First-principles data

PET-MAD-S 1.6 (machine-learned potential) run on orthorhombic InAl3AsSb3 (No. 38) finished: shear modulus (VRH average) = 25.89 GPa, Young's modulus (Voigt–Reuss–Hill average) = 66.59 GPa, VRH Poisson's ratio = 0.286, empirically estimated Vickers hardness = 3.910 GPa, longitudinal sound velocity vl (polycrystalline) = 4.367 km/s, isotropic aggregate VS = 2.391 km/s
PET-OMat-S (machine-learned potential) run on hexagonal HfZrNbN3 (No. 186) finished: average volume per atom = 11.5 A^3/atom
PBEsol run on Ag2ScBSe4 (I-4) finished: harmonic mean of the directional hole effective masses = 1.756 m₀, shear modulus (VRH average) = 11.12 GPa, Young's modulus (Voigt–Reuss–Hill average) = 31.64 GPa, elastic stiffness coefficient c11 = 75.26 GPa, elastic stiffness coefficient c12 = 61.21 GPa
HSE06 run on Li5H4F (R-3m) finished: crystal density = 1.199 g/cm3, mean distance to the closest neighbouring atom = 1.995 Å, unit-cell parameter a = 2.825 Å, cell length c = 34.70 Å, mean bond length between the Li site and its 6 nearest neighbours = 2.000 Å
r²SCAN+D3(BJ) run on Al4Se4BrClI2 (P1), on the lattice of Al4Te4BrClI2 (remark: without LO-TO splitting) finished: highest optical phonon frequency at Γ = 537 cm⁻¹
r²SCAN+rVV10 run on NaGaO2 (R-3m), +1% biaxial strain in the (0001) plane finished: strain energy Es = 2.388 meV atom⁻¹, mean in-plane normal stress in the tension-positive convention = 3.726 GPa
HSE06 run on SrMgAgZn (R3m) finished: minimum optical phonon frequency ω_min at the Γ point (imaginary modes negative) = 72.95 cm⁻¹
optB86b-vdW run on hexagonal hafnium diboride finished: ρλ along the c-axis = 22.57 10⁻¹⁶ Ω m²
r²SCAN run on cubic beryllium peroxide (BeO2) (No. 205) (remark: doubtful) finished: harmonic mean of the directional hole effective masses = 1.087 m₀
HSE06 run on tetragonal ZnHgAl (No. 129) (remark: doubtful) finished: electronic DOS in a window of about ±0.4 eV centered on the Fermi energy = 0.260 states/eV per atom
HISS run on triclinic NaAuCdSiS2Se2 (No. 1) finished: calculated smallest direct gap = 3.207 eV
PBEsol run on orthorhombic SrAuZn (No. 74) finished: minimum optical phonon frequency ω_min at the Γ point (imaginary modes negative) = 53.32 cm⁻¹, electron-phonon coupling strength λ = 0.639, electron mean free path at 300 K = 4.539 nm
HSE06 run on trigonal CdHg2ZnS4 (No. 156), constrained to the MgHg2ZnS4 lattice finished: calculated electronic band gap = 1.27 eV
HSE12s run on hexagonal ReAlB4 (No. 191) finished: calculated electronic band gap = 0.00 eV
r²SCAN run on rhombohedral HgHfF6 (No. 148) (remark: doubtful: it relaxed to a cell whose proportions differ from the given one's by over 8%; without LO-TO splitting) finished: highest optical phonon frequency at Γ = 627 cm⁻¹
r²SCAN run on monoclinic YCuSnSe2S (No. 9) finished: unit-cell parameter a = 4.099 Å, b-axis length = 13.19 Å, cell length c = 10.63 Å, crystal density = 5.330 g/cm3, mean distance to the closest neighbouring atom = 2.486 Å, angle between the a and c axes of the conventional cell = 90.05 °
PBEsol run on hexagonal La2AuSi3 (No. 187) finished: ρλ perpendicular to the c-axis = 13.16 10⁻¹⁶ Ω m², ρλ along the c-axis = 48.34 10⁻¹⁶ Ω m², VRH Poisson's ratio = 0.306, longitudinal sound velocity vl (polycrystalline) = 4.595 km/s, isotropic aggregate VS = 2.429 km/s, θD from elastic constants = 289.1 K
PET-OMat-S (machine-learned potential) run on gamma-silicon nitride, uniaxial [111] strain of +1.5% finished: strain energy Es = 4.130 meV atom⁻¹, tension-positive uniaxial stress = 10.41 GPa
HSE06 run on rhombohedral Ba2Pt (No. 166) finished: electronic DOS in a window of about ±0.4 eV centered on the Fermi energy = 0.525 states/eV per atom
LDA run on orthorhombic Y2PdAg (No. 38) finished: electronic DOS in a window of about ±0.2 eV centered on the Fermi energy = 0.657 states/eV per atom, average band velocity magnitude at EF = 4.217 10⁵ m/s
PET-OMat-S (machine-learned potential) run on tetragonal Sc2RhNi (No. 123) finished: heat of formation = -0.74 eV per atom
PET-MAD-S 1.6 (machine-learned potential) run on monoclinic In4HgSeTe2 (No. 10) finished: bulk modulus = 38 GPa
rVV10 run on monoclinic TeOBr2I2 (No. 12) finished: heat of formation = -0.54 eV per atom
HISS run on CdO (Fm-3m) (remark: without LO-TO splitting) finished: highest optical phonon frequency at Γ = 259 cm⁻¹; vs expt.: highest zone-centre phonon 262 cm⁻¹ (rocksalt, infrared measurements)
r²SCAN run on TiPdRhGa (I-4m2) (remark: doubtful) finished: resistivity ρ at 300 K = 41.1 μΩ-cm
HSE12 run on gamma′-TaCo3 finished: calculated electronic band gap = 0.00 eV
PBEsol run on tetragonal Nb2IrZn (No. 123) finished: heat of formation = -0.29 eV per atom
HSE06 run on rhombohedral Sc3In2Al2N7 (No. 166) finished: unit-cell parameter a = 3.119 Å, cell length c = 53.59 Å, crystal density = 5.698 g/cm3, mean distance to the closest neighbouring atom = 2.186 Å
HSE06 run on rhombohedral Ni5Sn (No. 155) (remark: without LO-TO splitting) finished: highest optical phonon frequency at Γ = 268 cm⁻¹
r²SCAN run on orthorhombic YNi4Ga (No. 65), constrained to the YNi4Si lattice (remark: without LO-TO splitting) finished: highest optical phonon frequency at Γ = 339 cm⁻¹
PBEsol run on KScMnCl6 (P312) finished: heat of formation = -1.81 eV per atom
PBEsol run on rhombohedral NaSc2BiO6 (No. 146) finished: shear modulus (VRH average) = 56.97 GPa, Young's modulus (Voigt–Reuss–Hill average) = 147.8 GPa, elastic stiffness coefficient c11 = 215.8 GPa, elastic stiffness coefficient c12 = 102.9 GPa, elastic stiffness coefficient c13 = 71.92 GPa